Calculated properties

Crystal  Space group  System  Theory  Remark  Result  measured
Ag5In  P-62m  -  HSE06  without LO-TO splitting  highest Γ-point phonon frequency 153 cm^-1  -
Ba2HFI2  P-4m2  +1.6% uniaxial strain along [110]  optPBE-vdW  -  theoretical lowest direct bandgap 3.754 eV  -
Pb2BiInS5  Cmc21  -  vdW-DF-cx  -  theoretical band gap 1.4 eV  -
Ba2CdF6  Immm  -  PBEsol  -  theoretical lowest direct bandgap 4.723 eV  -
SrCaN12  F222  -  r²SCAN  -  cell volume per atom 14 Å3/atom  -
AuZrAsO5  C2/c  -  r2SCAN+rVV10  doubtful  directional harmonic mean hole mass ⟨1/m_h*⟩⁻¹ 2.257 m0  -
Ba3In2As3P  C2  at 4 GPa  PET-OMat-S (machine-learned potential)  without LO-TO splitting  highest Γ-point phonon frequency 309 cm^-1  -
NiAs-type ScTe  P63/mmc  +2% biaxial strain in the (11-20) plane  PBEsol  -  theoretical band gap 0.0 eV  -
Mg4O3F2  C2/m  -  HLE17  -  directional harmonic mean hole mass ⟨1/m_h*⟩⁻¹ 3.071 m0  -
Zn2HgSbI3  Pm  -  r²SCAN  -  ΔE_f -0.5 eV/atom  -
α-cristobalite GeO2  P41212  -  r2SCAN+rVV10  -  theoretical lowest direct bandgap 4.125 eV  GeO2 (rutile, P42/mnm): band gap 4.68 eV (10 K, optical absorption)
Pb2CdSn2S5  R-3m  -1.5% biaxial strain in the (0001) plane  r2SCANh  -  theoretical lowest direct bandgap 0.821 eV; energy relative to the unstrained structure 3.319 meV per atom; average in-plane stress (tensile positive) -1.465 GPa  -
Fr2NbSeICl4  I4mm  -  PBEsol  -  G_Hill 5.15 GPa; Young's modulus E in the Hill approximation 13.13 GPa; elastic stiffness constant C11 22.38 GPa; elastic stiffness constant C12 5.19 GPa; elastic stiffness constant C13 6.24 GPa; elastic stiffness constant C33 11.45 GPa  -
SrTa2SO5  Cm  -  MACE-MPA-0 (machine-learned potential)  -  Γ-point frequency of the computational cell's topmost phonon branch 684.9 cm^-1  -
Sc2CuAl  Amm2  -  PBEsol  -  B_0 83 GPa  -
SrAuSb  P-6m2  -  PBEsol  -  softest optical mode frequency at q = 0 (negative if unstable) 28.10 cm^-1  -
ZnCuAg4  C2/m  -  HISS  -  cell volume per atom 16 Å3/atom  -
Ti2Rh2AsP  P-4m2  -  HSE06  -  theoretical band gap 1.6 eV  -
CsKBr2  R-3m  -  r²SCAN  -  softest optical mode frequency at q = 0 (negative if unstable) 61.16 cm^-1  -
Ti3Al5  P4/mmm  -  r²SCAN  -  ρ_calc 3.606 g cm⁻³; nearest-neighbor distance averaged over all atoms 2.791 Å; unit-cell parameter a 2.864 Å; lattice constant c 15.64 Å; mean distance between the Al site and its first-shell neighbors 2.906 Å  -
BaBi2O6  P-31m  -  LDA  -  theoretical lowest direct bandgap 1.569 eV  band gap 2.6 eV (powder, 295 K, diffuse reflectance)
La3Y3Bi3Te2Se  Cm  at 2 GPa  r²SCAN  -  maximum first-shell Te–neighbour separation r_max 3.229 Å; (V − V_0)/V_0 -3.110 %  -
Li2HfCl6  R-3  -  rev-vdW-DF2  -  softest optical mode frequency at q = 0 (negative if unstable) 90.03 cm^-1  -
WPtCu  P4/nmm  -1% biaxial strain in the (110) plane  PBEsol  without LO-TO splitting  highest Γ-point phonon frequency 244 cm^-1  -
La2LuAlO6  P21/c  on the lattice of La2LuScO6  PBEsol  -  softest optical mode frequency at q = 0 (negative if unstable) 72.75 cm^-1; orientationally averaged electronic relative permittivity ε_r,∞ 4.737; direction-averaged n(0) 2.176  -
HfAgGa  Amm2  -  PBEsol  -  B_0 131 GPa  -
MgAc2O4  I4/mmm  -  N12  -  B_0 142 GPa  -
Sc2PdAl3  R-3m  -  PBEsol  without LO-TO splitting  highest Γ-point phonon frequency 443 cm^-1  -
Cs3AgAuCl2Br3  I4mm  -  HSE06  -  ΔE_f -1.3 eV/atom  -
CdHOBr  P63mc  +3% biaxial strain in the (0001) plane  PBEsol  -  cell volume per atom 16 Å3/atom  -
Ra2YMoO6  Fm-3m  +1.5% biaxial strain in the (001) plane  PET-MAD-S 1.6 (machine-learned potential)  -  softest optical mode frequency at q = 0 (negative if unstable) 81.61 cm^-1  -
In4Ga3P3As4  R3m  -1.5% uniaxial strain along [0001]  PET-OMat-S (machine-learned potential)  -  cell volume per atom 26 Å3/atom  -